Bi3Se4 (R-3m), +1.6% uniaxial strain along [1-100] / PBE+D3(BJ) / density of electronic states g(E) within roughly 0.2 eV on either side of the Fermi level 0.387 states/eV per atom / uniaxial stress σ (positive in tension) -0.284 GPa
B2 CoFe (Pm-3m), -1.2% biaxial strain in the (001) plane / DFT (r2SCAN) / density of electronic states g(E) within roughly 0.2 eV on either side of the Fermi level 0.364 states/eV per atom / mean magnitude of the group velocity on the Fermi surface 6.481 10⁵ m/s / spin polarisation near the Fermi level -30.12 % / largest local magnetic moment (spin contribution) 3.024 Bohr magnetons; vs observed: unstrained CoFe (Pm-3m): ordered moment 2.9 μB (for Fe)
La₂O₄Pt (I4/mmm, No. 139), lattice fixed to that of La₂NiO₄ / DFT (PBEsol) / density of electronic states g(E) within roughly 0.2 eV on either side of the Fermi level 0.151 states/eV per atom
CaMn₂O₃ (Cmmm, No. 65) / DFT (PBE) / density of electronic states g(E) within roughly 0.2 eV on either side of the Fermi level 0.406 states/eV per atom / spin polarisation near the Fermi level -39.97 % / largest local magnetic moment (spin contribution) 3.270 Bohr magnetons
HfN₃TiV (I4mm, No. 107) / r²SCAN+rVV10 / density of electronic states g(E) within roughly 0.2 eV on either side of the Fermi level 0.487 states/eV per atom
LiGa3 (Pm-3m) / DFT (r2SCAN) / density of electronic states g(E) within roughly 0.2 eV on either side of the Fermi level 0.302 states/eV per atom
HfTiV2Si4 (Pmmm) / DFT (PBEsol) / density of electronic states g(E) within roughly 0.2 eV on either side of the Fermi level 0.578 states/eV per atom
AuCu3-type In₃Sc / DFT (LDA) / density of electronic states g(E) within roughly 0.2 eV on either side of the Fermi level 0.485 states/eV per atom
BaCuRuAs2 (I-4m2), +1.5% biaxial strain in the (001) plane / WC / density of electronic states g(E) within roughly 0.2 eV on either side of the Fermi level 0.699 states/eV per atom
Mo₃NbW (Fmm2, No. 42) / revPBE / density of electronic states g(E) within roughly 0.2 eV on either side of the Fermi level 0.520 states/eV per atom
GeSiTaZr (Pmmm, No. 47), at 12 gigapascals / DFT (LDA) / density of electronic states g(E) within roughly 0.2 eV on either side of the Fermi level 0.429 states/eV per atom
zirconium cobalt trihydride (Cmcm, No. 63) / DFT (PBE) / density of electronic states g(E) within roughly 0.2 eV on either side of the Fermi level 0.380 states/eV per atom / spin polarisation near the Fermi level 4.75 % / largest local magnetic moment (spin contribution) 0.611 Bohr magnetons
B₄FeMn₄Ni (C2/m, No. 12), lattice fixed to that of W₄FeNiB₄ / DFT (PBE) / density of electronic states g(E) within roughly 0.2 eV on either side of the Fermi level 0.642 states/eV per atom / spin polarisation near the Fermi level -8.18 % / largest local magnetic moment (spin contribution) 2.491 Bohr magnetons
CoHfSi (F-43m, No. 216), lattice fixed to that of VCoSi / DFT (PBEsol) / density of electronic states g(E) within roughly 0.2 eV on either side of the Fermi level 1.574 states/eV per atom / mean magnitude of the group velocity on the Fermi surface 1.749 10⁵ m/s / spin polarisation near the Fermi level -7.69 % / Hill-averaged shear modulus GH 67.84 GPa / E_VRH 190.8 GPa / second-order elastic constant C11 509.2 GPa
indium monobismuthide (P4/nmm, No. 129), +1.5% isotropic strain within the (001) plane / DFT (LDA) / density of electronic states g(E) within roughly 0.2 eV on either side of the Fermi level 0.315 states/eV per atom
ordered Ta₀.₆Nb₀.₄N (Amm2, No. 38) / DFT (r2SCAN) / density of electronic states g(E) within roughly 0.2 eV on either side of the Fermi level 0.036 states/eV per atom
C₂NbSi (R3m, No. 160), [1-100]–[11-20] shear strain: +4.5% / DFT (PBEsol) / density of electronic states g(E) within roughly 0.2 eV on either side of the Fermi level 0.465 states/eV per atom / mean magnitude of the group velocity on the Fermi surface 3.366 10⁵ m/s
Ni₃PbS₂Sn (R-3m, No. 166), +3% isotropic strain within the (0001) plane / DFT (LDA) / density of electronic states g(E) within roughly 0.2 eV on either side of the Fermi level 0.499 states/eV per atom
CaCrLu₂O₆ (R-3, No. 148), lattice fixed to that of CaLa₂CrO₆ / DFT (PBEsol) / density of electronic states g(E) within roughly 0.2 eV on either side of the Fermi level 0.541 states/eV per atom / spin polarisation near the Fermi level 100 % / largest local magnetic moment (spin contribution) 1.898 Bohr magnetons
niobium(III) nitride (Fm-3m, No. 225) / DFT (PBE) / density of electronic states g(E) within roughly 0.2 eV on either side of the Fermi level 0.456 states/eV per atom / mean magnitude of the group velocity on the Fermi surface 8.639 10⁵ m/s
cubic perovskite monostrontium ruthenate / DFT (PBEsol) / density of electronic states g(E) within roughly 0.2 eV on either side of the Fermi level 0.593 states/eV per atom / spin polarisation near the Fermi level 8.36 % / largest local magnetic moment (spin contribution) 0.982 Bohr magnetons; vs observed: SrRuO3 (Pnma): ordered moment 1.4 μB (for Ru, neutron powder diffraction)
Au₄BiPb (F-43m, No. 216), +0.8% isotropic strain within the (001) plane / DFT (PBEsol) / density of electronic states g(E) within roughly 0.2 eV on either side of the Fermi level 0.366 states/eV per atom
ordered MgMnS₀.₅Se₀.₅Te (P4mm, No. 99), lattice fixed to that of Mg₂Zn₂SSeTe₂ / rev-vdW-DF2 / density of electronic states g(E) within roughly 0.2 eV on either side of the Fermi level 0.252 states/eV per atom / spin polarisation near the Fermi level -25.36 % / largest local magnetic moment (spin contribution) 4.305 Bohr magnetons
AlCu (R-3m, No. 166), -2% isotropic strain within the (0001) plane / DFT (r2SCAN) / density of electronic states g(E) within roughly 0.2 eV on either side of the Fermi level 0.303 states/eV per atom / mean magnitude of the group velocity on the Fermi surface 8.988 10⁵ m/s